Calculated properties

When CoIrGeSi₃ (R3m, no. 160) is calculated with HSE12+SOC, the calculated VBM–CBM gap is 0.00 eV.

When Nb₃WTi₂C₆ (niobium tungsten titanium carbide) (C2/m, no. 12) is calculated with DFT-r2SCAN, the calculated VBM–CBM gap is 0.00 eV.

When CdRuGa intermetallic (Cmcm, no. 63) (fixed MgRuGa cell) is calculated with DFT-r2SCAN, the calculated VBM–CBM gap is 0.00 eV.

When YLa₃O₆ (yttrium lanthanum oxide) (R3̄, no. 148) is calculated with DFT-HSE06, the calculated VBM–CBM gap is 5.25 eV.

When NaAgTa2N4 (C2) (C2 order) is calculated with evGW0@r²SCAN, the calculated VBM–CBM gap is 2.64 eV.

When SnGeO₄ (Cmmm, no. 65) ((100)-plane biaxial strain: -2.4%) is calculated with DFT-HSE06, the calculated VBM–CBM gap is 3.37 eV.

We ran HISS on Sc2HfZr3Zn6 (I4mm) (-2% biaxial strain in the (001) plane) and found that its calculated VBM–CBM gap is 0.00 eV.

We ran HSE06+D3(BJ) on Al₄S₃Se₂Te (Cm, no. 8) and found that its calculated VBM–CBM gap is 0.00 eV.

When In₅Ga₃P₄As₄ (Cm, no. 8) ((010)-plane biaxial strain: +1.5%) is calculated with B3LYP, the calculated VBM–CBM gap is 1.04 eV.

When Cd₄Zn₄Se₇Te (Pmm2, no. 25) is calculated with N12-SX, the calculated VBM–CBM gap is 1.63 eV.

We ran rev-vdW-DF2 on Li4NI (P4/nmm) and found that its calculated VBM–CBM gap is 0.36 eV.

We ran evGW0@r²SCAN on Na₂HgSiS₃Se (Cm, no. 8) and found that its calculated VBM–CBM gap is 2.73 eV.

When Be2ZnSe3 (Cc) is calculated with DFT-HSE06, the calculated VBM–CBM gap is 3.55 eV.

When PdS₆Br₂ (P1̄, no. 2) (+0.5% uniaxial strain parallel to [001]) is calculated with SOGGA11-X, the calculated VBM–CBM gap is 4.02 eV.

We ran DFT-HSE06 on Ca₃Ti₂O₇ (calcium titanium oxide) (Cmc2₁, no. 36) ((001) plane strained biaxially by +1.5%, remaining dimensions unchanged) and found that its calculated VBM–CBM gap is 3.95 eV. In the lab, unstrained Ca3Ti2O7 (Cmc21) shows a band gap of 3.94 eV (single crystal, 300 K, optical absorption).

We ran HISS on Ta₂WMo₆ intermetallic (C2/m, no. 12) (+2% uniaxial strain parallel to [001]) and found that its calculated VBM–CBM gap is 0.00 eV.